Computed values

zircon-type GdO4V was studied in optB88-vdW, where its c33 equals 292 GPa, its c44 equals 42.9 GPa and its c66 equals 13.6 GPa.
Mg4Nb2O9 in P-3c1 was studied in LDA (remark: of the electrons alone, at long wavelengths), where its refraction index equals 2.02 and its linear birefringence equals 0.0227.
Within PBE0, ClInS4Sb2 in C2/m, #12 (cell and ions relaxed in r2SCAN+rVV10) is found to have a calculated band gap of 2.80 eV. As measured, it has a band gap of 1.8 eV (UV-vis diffuse reflectance).
pyrite-type RhSe2 in Pa-3, #205 was studied in RPBE, where its length of lattice vector a equals 6.130 Å. Experimentally, it has a = 5.982 Å (diffraction).
spinel Fe2GeO4 was studied in r2SCAN0, where its spin magnetic moment of Fe equals 3.53 Bohr magnetons. Experimentally, it has an ordered moment of 3 μB (for Fe, give or take 0.1, in a non-coplanar order with six propagation vectors, by neutron diffraction, on a single crystal).
Within HSE06+D3, MAX-phase AlCCr2 is found to have a K0 of 124 GPa. Experimentally, AlCCr2 (P63/mmc) has a bulk modulus of 165 GPa (powder, synchrotron X-ray diffraction in diamond-anvil cell).
Within PBEsol, beta-Na2S2 in P63/mmc is found to have a formation enthalpy of -0.84 eV per atom. When Na2S2 (P63/mmc) is measured, the formation enthalpy is -398 kJ/mol (powder, 298.15 K, experimental value quoted from the National Bureau of Standards tables).
Within LAK, alpha-GeSe in Pnma is found to have a length of lattice vector a of 11.695 Å, a unit-cell parameter b of 3.809 Å and a unit cell dimension c of 4.973 Å. When it is measured, a = 10.818, b = 3.833, c = 4.388 Å (powder XRD, on the paper's own axes).